Computed values

formula	space group	system	method	remark	volume [Å³ per atom]	measured
MgIn2HfO6	R-3	-1.5% uniaxial strain along [1-100]	hybrid DFT (HSE06)	-	12.3	-
orthorhombic Hf3Co2Ni2Si5 (hafnium cobalt nickel silicide)	Pmm2, orthorhombic	P = 12 GPa	SevenNet-l3i5 (machine-learned potential)	-	14.5	-
monoclinic LuNiF5 (lutetium nickel fluoride)	C2/c, monoclinic	-	DFT (r2SCAN)	-	13.8	-
tetragonal Mn-Pt-Zn compound MnPtZn2	P4/mmm, tetragonal	P = 2.5 GPa	BEEF-vdW	-	14.5	-
cubic RaSrBiSbO6	F-43m, cubic	-	DFT (r2SCAN)	-	15.7	-
tetragonal Ti-Co-Ni-Al compound Ti2Co3Ni2Al3	P4mm, tetragonal	P = 2 GPa	DFT (PBEsol)	-	11.9	-
monoclinic Y-Co-Sn compound Y4Co2Sn5	C2/m, monoclinic	-	DFT (r2SCAN)	-	23.2	-
As7PS12	Pm	-	HSE06+D3	-	21.8	-
cubic Zr-Fe-Co compound ZrFeCo4	F-43m, cubic	-	EAM (force field)	-	12.6	-
tetragonal GdSc2ZnN (gadolinium scandium zinc nitride)	P4/mmm, tetragonal	-	MACE-MPA-0 (machine-learned potential)	-	18.7	-
tetragonal PuFe2Si2 (plutonium iron silicide)	I4/mmm, tetragonal	-	DFT (LDA)	not the ground state	14.0	-
orthorhombic Cs2Na2HfSe4 (cesium sodium hafnium selenide)	C222, orthorhombic	-	AM05	-	38.0	-
tetragonal Mo-Pt-Pd compound Mo4Pt5Pd	P4/mmm, tetragonal	-	hybrid DFT (HSE06)	-	14.9	-
TiSi3NbC5	P3m1	+0.5% uniaxial strain along [0001]	GAM	-	11.6	-
PdSn	Pnma	+1.5% uniaxial strain along [100]	PET-MAD-S 1.6 (machine-learned potential)	-	19.6	unstrained PdSn (Pnma): volume = 18.74 Å³/atom (diffraction)
rhombohedral TiSn2S3Se3	R3, rhombohedral	ε_[11-20] = -2%, uniaxial	rev-vdW-DF2	-	23.6	-
hexagonal Ag-Sn compound Ag3Sn	P6_3/mmc, hexagonal	+1.6% (10-10) biaxial strain	DFT (r2SCAN)	-	19.1	unstrained Ag3Sn (Pmmn): volume = 18.49 Å³/atom (diffraction)
tetragonal Li-In-Sc-Ni compound Li3InSc8Ni4	I4/mmm, tetragonal	-	DFT (r2SCAN)	-	18.9	-
cubic FeTi2S4 (iron titanium sulfide)	F-43m, cubic	-	DFT (PBEsol)	-	17.2	-
tetragonal tungsten hemiboride	I4/mcm, tetragonal	ε_[001] = -1.5%, uniaxial	MACE-MPA-0 (machine-learned potential)	-	12.2	unstrained W2B (I4/mcm): volume = 12.26 Å³/atom (diffraction)
monoclinic CdAl4SbAs3Se	Pm, monoclinic	-	DFT (r2SCAN)	-	25.1	-
Cs2NaCrF6	Fm-3m	-	MACE-MPA-0 (machine-learned potential)	-	17.7	Cs2NaCrF6 (R-3m): volume = 17.06 Å³/atom (diffraction)
monoclinic Ta-Mo compound Ta5Mo2	C2/m, monoclinic	-	MACE-MPA-0 (machine-learned potential)	-	17.4	-
cubic triiron silicide	Fm-3m, cubic	-	PET-OMat-S (machine-learned potential)	-	10.9	volume = 11.34 Å³/atom (diffraction)
trigonal Ni-Cu-Al compound NiCu10Al3	P3m1, trigonal	-	DFT (r2SCAN)	-	12.1	-
C4H20Cl6Ir2O6	P-1	-1.6% biaxial strain in the (001) plane	rVV10	-	10.9	-
monoclinic Ag-Au-Al compound Ag4Au4Al	Cm, monoclinic	+1% (001) biaxial strain	DFT (r2SCAN)	-	17.2	-
hexagonal TiW2CrN4 (titanium tungsten chromium nitride)	P-6m2, hexagonal	-	PET-OMat-S (machine-learned potential)	-	9.8	-
orthorhombic BaZnGa2Ge (barium zinc gallium germanide)	F222, orthorhombic	F222-ordered	DFT (r2SCAN)	-	22.2	-
trigonal tungsten hemicarbide	P-31m, trigonal	ε_[0001] = +0.8%, uniaxial	DFT (PBEsol)	-	12.4	-
tetragonal ordered PbS0.25Se0.5Te0.25	I-42m, tetragonal	-	TM	-	40.0	-
triclinic copper indium disulfide	P1, triclinic	-	DFT (PBEsol)	doubtful: it relaxed to a cell whose proportions differ from the given one's by over 8%	20.8	CuInS2 (I-42d): volume = 21.22 Å³/atom (diffraction)